Simulation summary

[mBJ] ordered Mg0.5Zn0.5O (space group P3m1, trigonal): computed band gap = 3.34 eV; vs experiment: Mg0.5Zn0.5O (alloy): band gap 4.5 eV (film, metastable solid solution)
[DFT-PBE] ordered Ta0.5Nb0.5TiSi2 (space group Pmmm, orthorhombic), pressure: 2.5 GPa: density of states within about 0.2 eV of the Fermi level = 0.540 states/eV per atom
[WC] Hf3Zr2C5 (space group C2/m), +1.6% uniaxial strain along [001], other dimensions held: density of states within about 0.2 eV of the Fermi level = 0.148 states/eV per atom
[PBE+D3(BJ)] Pt3Se4S2 (space group R3, rhombohedral), +2% biaxial strain parallel to (0001): volume = 19.2 Å³/atom
[r2SCAN+D3(BJ)] ordered AlSb0.75P0.25 (space group P-43m, cubic): shear modulus (Hill average) = 36.39 GPa, Young's modulus (Hill average) = 91.91 GPa, elastic constant C11 = 98.35 GPa, elastic constant C12 = 47.65 GPa, elastic constant C44 = 46.37 GPa
[PET-OMat-S (machine-learned potential)] Fe3CoB4 (space group Pm, monoclinic), +2% strain along the [001] axis, no transverse cell relaxation: energy relative to the unstrained cell = 3.498 meV/atom, uniaxial stress, positive in tension = 6.929 GPa
[PET-OMAD-S (machine-learned potential)] PbTiO3 (lead titanium oxide) (space group I4/mcm, tetragonal): volume = 12.0 Å³/atom; vs experiment: PbTiO3 (P4mm): volume 12.66 Å³/atom (90 K, diffraction)
[PET-OMat-S (machine-learned potential)] alpha-quartz germanium oxide: lowest optical phonon at the zone centre (negative if imaginary) = 115.5 cm⁻¹
[DFT-r2SCAN] GeTi3O8 (space group P2/m): mean electron effective mass = 0.81 m_e
[DFT-PBEsol] Ba2PbNb3O9 (space group P4/mmm): volume = 13.4 Å³/atom
[DFT-r2SCAN] cubic lanthanum cobalt oxide, pressure: 7.5 GPa (remark: doubtful): largest spin moment on one atom = 1.474 μB
[DFT-r2SCAN] TiCrAlC (space group P6_3mc, hexagonal): density of states within about 0.2 eV of the Fermi level = 0.569 states/eV per atom